orthorhombic Ba6BiIn2 (#71) by r2SCAN => volume per atom 47.4 Å3/atom
Ruddlesden–Popper Al2Nd2O7Sr by r2SCAN => volume per atom 11.7 Å3/atom
tetragonal PuSb (#123) by r2SCAN+rVV10 => volume per atom 27.1 Å3/atom [experiment: PuSb (Fm-3m): volume = 30.39 Å³/atom (diffraction)]
orthorhombic Hf2N3Ti (#71) by r2SCAN => volume per atom 11.0 Å3/atom